## PtAu5 (space group Cmmm, no. 65), ε_biax = -3.6% in the (100) plane, all other strains zero
DFT-HSE06 results
calculated band gap: 0.00 eV

## silver gallium selenide (space group P4_2/m, no. 84)
DFT-PBEsol results
calculated band gap: 1.97 eV
measured: AgGaSe2 (I-42d): band gap 1.77 eV (optical transmission edge)

## VRhGa (space group I4mm, no. 107)
DFT-HSE06 results
calculated band gap: 0.00 eV

## Sr2PdSe (space group R-3m, no. 166), keeping the Ba2PdSe lattice
mTASK results
calculated band gap: 1.67 eV

## Al7N3Sb4 (space group R3), on the lattice of Ga7N3Sb4
evGW0@r2SCAN results
calculated band gap: 1.37 eV

## fergusonite lanthanum niobate (space group C2/c, no. 15), (001)-plane biaxial strain: -1.2%
DFT-HSE06 results
calculated band gap: 5.26 eV
measured: LaNbO4 (C2/c): optical gap 4.35 eV (from a fit that allows for excitons, at an unstated temperature, by diffuse reflectance, on a powder)

## MoPd6Zn (space group P4/mmm, no. 123)
DFT-PBEsol results
calculated band gap: 0.00 eV

## Be2Zn2TeS3 (space group Pm)
DFT-PBEsol results
calculated band gap: 1.79 eV